When Li<sub>6</sub>Be<sub>2</sub>O<sub>5</sub> (space group P-1, No. 2) is calculated with G0W0 from r²SCAN, the lowest direct E<sub>g</sub>^QP (G0W0 from r2SCAN) is 8.56 eV and the minimum direct gap minus fundamental gap from G0W0 on top of r2SCAN is 0.09 eV.

When SrCaSi (space group Pnma) (start: r²SCAN) is calculated with G0W0 from r²SCAN, the lowest direct E<sub>g</sub>^QP (G0W0 from r2SCAN) is 1.00 eV and the minimum direct gap minus fundamental gap from G0W0 on top of r2SCAN is 0.02 eV.

We ran G0W0 from r²SCAN on 1T-tin(IV) selenide (space group P-3m1, No. 164) (start: r²SCAN) and found that its lowest direct E<sub>g</sub>^QP (G0W0 from r2SCAN) is 1.96 eV and its minimum direct gap minus fundamental gap from G0W0 on top of r2SCAN is 0.49 eV. As measured, it has a smallest direct gap of 1.62 eV (CdI2 type (C6), direct transition, optical absorption).

We ran G0W0 from r²SCAN on BiTa3O9 (space group Pnma) (start: r²SCAN) and found that its lowest direct E<sub>g</sub>^QP (G0W0 from r2SCAN) is 4.42 eV and its minimum direct gap minus fundamental gap from G0W0 on top of r2SCAN is 0.00 eV.

We ran G0W0 from r²SCAN on LiVO(P2O7) (space group P21/c) and found that its lowest direct E<sub>g</sub>^QP (G0W0 from r2SCAN) is 4.24 eV and its minimum direct gap minus fundamental gap from G0W0 on top of r2SCAN is 0.05 eV.

When LaTaO4 (space group C2/c) is calculated with G0W0 from r²SCAN, the lowest direct E<sub>g</sub>^QP (G0W0 from r2SCAN) is 6.40 eV and the minimum direct gap minus fundamental gap from G0W0 on top of r2SCAN is 0.16 eV.

When ordered NaGe<sub>0.5</sub>Si<sub>0.5</sub>S<sub>2</sub> (space group Pmn2<sub>1</sub>, No. 31) (start: r²SCAN) is calculated with G0W0 from r²SCAN, the lowest direct E<sub>g</sub>^QP (G0W0 from r2SCAN) is 3.74 eV and the minimum direct gap minus fundamental gap from G0W0 on top of r2SCAN is 0.15 eV.

When Sc<sub>2</sub>TeSe<sub>2</sub> (space group Fddd, No. 70) (start: r²SCAN) is calculated with G0W0 from r²SCAN, the lowest direct E<sub>g</sub>^QP (G0W0 from r2SCAN) is 1.23 eV and the minimum direct gap minus fundamental gap from G0W0 on top of r2SCAN is 0.00 eV.

When CdInAlGeP<sub>4</sub> (space group I-4, No. 82) (start: r²SCAN) is calculated with G0W0 from r²SCAN, the lowest direct E<sub>g</sub>^QP (G0W0 from r2SCAN) is 1.86 eV and the minimum direct gap minus fundamental gap from G0W0 on top of r2SCAN is 0.00 eV.

We ran G0W0 from r²SCAN on Sr<sub>2</sub>PdO<sub>3</sub> (space group Immm, No. 71) and found that its lowest direct E<sub>g</sub>^QP (G0W0 from r2SCAN) is 2.57 eV and its minimum direct gap minus fundamental gap from G0W0 on top of r2SCAN is 0.40 eV.

We ran G0W0 from r²SCAN on Sr3SiO (space group P63cm) (start: r²SCAN) and found that its lowest direct E<sub>g</sub>^QP (G0W0 from r2SCAN) is 1.80 eV and its minimum direct gap minus fundamental gap from G0W0 on top of r2SCAN is 0.13 eV. As measured, Sr3SiO (Pnma) has an optical gap of 0.84 eV (from a Tauc plot for a direct gap, at room temperature, by diffuse reflectance, on a pressed powder).

We ran G0W0 from r²SCAN on KYTe2 (space group R-3m) (start: r²SCAN) and found that its lowest direct E<sub>g</sub>^QP (G0W0 from r2SCAN) is 3.66 eV and its minimum direct gap minus fundamental gap from G0W0 on top of r2SCAN is 1.02 eV.

When SiTeS (space group P2<sub>1</sub>/c, No. 14) (start: r²SCAN) is calculated with G0W0 from r²SCAN, the lowest direct E<sub>g</sub>^QP (G0W0 from r2SCAN) is 2.89 eV and the minimum direct gap minus fundamental gap from G0W0 on top of r2SCAN is 0.08 eV.

We ran G0W0 from r²SCAN on Fe2TiSi (space group Fm-3m) (start: r²SCAN) and found that its lowest direct E<sub>g</sub>^QP (G0W0 from r2SCAN) is 0.91 eV and its minimum direct gap minus fundamental gap from G0W0 on top of r2SCAN is 0.04 eV. Experimentally, Fe2TiSi (full Heusler L2_1, Fm-3m) has a band gap of 0.4 eV (film, 300 K, optical absorption).

When AgScS<sub>2</sub> (space group P3m1, No. 156) (start: r²SCAN) is calculated with G0W0 from r²SCAN, the lowest direct E<sub>g</sub>^QP (G0W0 from r2SCAN) is 3.34 eV and the minimum direct gap minus fundamental gap from G0W0 on top of r2SCAN is 0.40 eV.

We ran G0W0 from r²SCAN on ZnGaAlSiN<sub>4</sub> (space group Pc, No. 7) (start: r²SCAN) and found that its lowest direct E<sub>g</sub>^QP (G0W0 from r2SCAN) is 5.28 eV and its minimum direct gap minus fundamental gap from G0W0 on top of r2SCAN is 0.12 eV.